DFT results

Zr3Nb2Sn2As (space group I4/m) by r2SCAN meta-GGA -> B_0 134 GPa
K3LiSiO4 (space group P21/c) by r2SCAN meta-GGA -> B_0 40 GPa
LiCuMgCrO4 (space group P2/m) by r2SCAN+U -> B_0 150 GPa
W2MnB2 (space group P4/mbm) by r2SCAN meta-GGA -> B_0 313 GPa
TiMnH (space group Pmma) by r2SCAN meta-GGA -> B_0 95 GPa
Ag2ZnIn (space group Cmcm) by r2SCAN+rVV10 -> B_0 94 GPa
MgFe3Ni4Sb4 (space group P-43m) by r2SCAN meta-GGA -> B_0 116 GPa
NiSi (space group P6/mmm) by r2SCAN meta-GGA -> B_0 183 GPa; vs lab value: NiSi (Pnma): bulk modulus 165 GPa (powder, 300 K, synchrotron X-ray diffraction in a diamond anvil cell)
NaZnBi (space group P63mc) by r2SCAN+rVV10 -> B_0 41 GPa
Fe4CoNiPd2Al8 (space group P4/mmm) by r2SCAN+rVV10 -> B_0 154 GPa
SrBiMnFeO6 (space group R3) by r2SCAN+U -> B_0 155 GPa
Pd2VGe (space group P63/mmc) by r2SCAN meta-GGA -> B_0 146 GPa
MgGeSb2 (space group I-42d) by r2SCAN+rVV10 -> B_0 46 GPa
K3CoTa4Si2O17 (space group C2/m) by r2SCAN meta-GGA -> B_0 222 GPa
MgSn24S53 (space group Cm) by r2SCAN+rVV10 -> B_0 27 GPa
TlBiHg4S4 (space group F-43m) by r2SCAN+rVV10 -> B_0 37 GPa
Zn7Fe22O40 (space group Cm) by r2SCAN+U -> B_0 170 GPa
LiMnAs (space group P4/nmm) by r2SCAN+rVV10 -> B_0 50 GPa
Cr4O7 (space group P-1) by r2SCAN+U -> B_0 216 GPa
Ti4MnIn2Al (space group P4/mmm) by r2SCAN meta-GGA -> B_0 102 GPa
S6O18 (space group P-1) by r2SCAN+D4 -> B_0 13 GPa
CaCo2N2 (space group P-3m1) by r2SCAN meta-GGA -> B_0 135 GPa
TiCrGe (space group Pnma) by r2SCAN meta-GGA -> B_0 116 GPa
Zn3MnO4 (space group P3m1) by r2SCAN+U -> B_0 140 GPa
LiMg6GaO8 (space group P4/mmm) by r2SCAN meta-GGA -> B_0 163 GPa
Hf3Mn2GaN (space group Fd-3m) by DFT (PBEsol) -> B_0 172 GPa
Ca7Ni13 (space group P-6m2) by r2SCAN meta-GGA -> B_0 92 GPa
Th2TiWN6 (space group R3), spin-paired calculation by r2SCAN meta-GGA -> B_0 186 GPa
FeIr3 (space group Pm-3m) by r2SCAN meta-GGA -> B_0 307 GPa
trigonal silver fulminate (AgCNO) by r2SCAN+rVV10 -> B_0 28 GPa
CaGa2BiAs (space group P21/m) by r2SCAN+rVV10 -> B_0 52 GPa
LaFe2Ge2 (space group I4/mmm) by r2SCAN meta-GGA -> B_0 98 GPa